Computed values

Calculations on Cs3OI in Pm-3m with DFT (PBEsol) (remark: without LO-TO splitting) yield a highest optical phonon frequency at Γ of 71 cm⁻¹. With HISS, we obtain for PbSn5S2Se4 in #12 (remark: doubtful: it includes the strain energy of another functional's geometry) a mixing enthalpy with respect to Immm Pb3SSe2 and Immm Sn3SSe2 of 6.607 meV atom⁻¹. Calculations on CsRbLi4Cl6 in C2/m with SevenNet-0+D3(BJ) (machine-learned potential) yield a polycrystalline transverse sound velocity of 1.992 km/s and an elastic Debye temperature θ_D of 232.8 K. With DFT (r2SCAN), we obtain for Mg2BN2Cl in #15 a hole effective mass (harmonic mean over directions) of 1.757 mₑ. Calculations on SrPt2Cd3 in P6/mmm with hybrid DFT (HSE06) yield a minimum optical phonon frequency ω_min at the Γ point (imaginary modes negative) of 58.86 cm⁻¹. Calculations on FrBrCl in #12 with B3PW91 yield a calculated E_gap of 3.75 eV. With DFT (r2SCAN), we obtain for ordered AgInZrTe0.5Se2.5 in #6 a formation energy from the elements of -0.84 eV per atom. Calculations on SnSrSeO6 in #149 with MVS (remark: doubtful) yield a hole effective mass (harmonic mean over directions) of 4.590 mₑ. Calculations on GaAlSb2 in R3m (+2.4% biaxial strain in the (0001) plane, other dimensions held) with DFT (r2SCAN) yield a strain-induced change in total energy of 13.37 meV atom⁻¹ and an average of the two in-plane principal stresses (tension taken as positive) of 2.936 GPa. Calculations on ordered Cs0.5Rb1.5KAs in #156 (at a pressure of 2 GPa) with HISS yield a calculated minimum direct band gap of 1.137 eV. Measurements on NbBiO4 (phase not stated) find a band gap of 3.5 eV. Calculations on NbBiO4 in #88 with hybrid DFT (HSE06) yield a calculated E_gap of 4.03 eV. With HISS, we obtain for Zn2C in #194 a minimum optical phonon frequency ω_min at the Γ point (imaginary modes negative) of -37.36 cm⁻¹. Calculations on Al2Si2S5O in Cm with SevenNet-0 (machine-learned potential) yield a polycrystalline transverse sound velocity of 3.378 km/s and an elastic Debye temperature θ_D of 425.1 K. With hybrid DFT (HSE06), we obtain for AlCuNiZr in #216 (+1.5% (001) biaxial strain, out-of-plane dimension fixed) a calculated E_gap of 0.00 eV. With DFT (LDA), we obtain for Ba2Mg3Zn in R-3m a formation energy from the elements of -0.09 eV per atom. With DFT (r2SCAN), we obtain for Ag3InGa2O6 in C2/m a compression modulus of 147 GPa. Calculations on ordered Cd0.25Zn0.75O in #115 (+0.5% [001] uniaxial strain) with DFT (r2SCAN) yield a strain-induced change in total energy of 0.049 meV atom⁻¹ and a uniaxial tensile stress (negative in compression) of 0.248 GPa. Calculations on ScGa3O6 in #148 with BEEF-vdW yield a V/N of 11.1 Å^3/atom. With DFT (r2SCAN), we obtain for NbLuO4 in #13 an ε_∞ (isotropic average) of 4.693 and a long-wavelength refractive index n_∞ averaged over polarisation directions of 2.166. With PET-OMat-S (machine-learned potential), we obtain for NiHfSi4 in #12 a highest zone-center phonon frequency of the computed cell of 419.4 cm⁻¹. With DFT (r2SCAN), we obtain for Al5GaSbAs5 in #156 a V/N of 23.9 Å^3/atom. With DFT (r2SCAN), we obtain for YAuO2 in R-3m (remark: doubtful: two programs disagree under PBEsol) a refractive index n (λ = 193 nm) of 2.038. Calculations on GeSb4STe6 in #164 with hybrid DFT (HSE06) yield a calculated E_gap of 0.48 eV. In experiments on H4SnN2F2 (C2/m), the volume is 9.46 Å³/atom (293 K, diffraction). With r²SCAN+D3(BJ), we obtain for H4SnN2F2 in #12 a V/N of 9.3 Å^3/atom.